First-principles data

A two-dimensional (2D) nanosheet of Bi2Se2Te was studied in PBEsol+D3(BJ), where its ionization potential equals 5.83 eV. Within LDA+U, rhombohedral Bi2FeAlO6 in R-3 (biaxially strained by -2% in the (0001) plane) is found to have an average volume per atom of 10.9 Å3/atom. Within SevenNet-0 (machine-learned potential), trigonal PtNiAl3 in P3m1 is found to have a bulk modulus K of 137 GPa. Within PBE, half-Heusler lithium zinc phosphide is found to have a directional harmonic mean hole mass ⟨1/m_h*⟩⁻¹ of 0.229 m_0. Experiment gives ZnO (P63mc) a highest zone-centre phonon of 552 cm⁻¹ (the silent B1 mode, at 10 K, by inelastic neutron scattering, on a single crystal). zinc monoxide (+2.4% [0001] uniaxial strain) was studied in LDA (remark: without LO-TO splitting), where its maximum zone-center phonon frequency (no LO-TO splitting) equals 576 cm^-1. Within PBE+D3(BJ), monoclinic ScNbCl8 in P2 is found to have a lowest q = 0 optical phonon frequency ν_opt (minus sign if imaginary) of 42.81 cm^-1. rhombohedral MgScGaO4 in R3m was studied in WC (remark: doubtful), where its directional harmonic mean hole mass ⟨1/m_h*⟩⁻¹ equals 1.479 m_0. Within PBEsol+U, cubic Pb2SnTiO6 in Fm-3m is found to have an average volume per atom of 12.8 Å3/atom.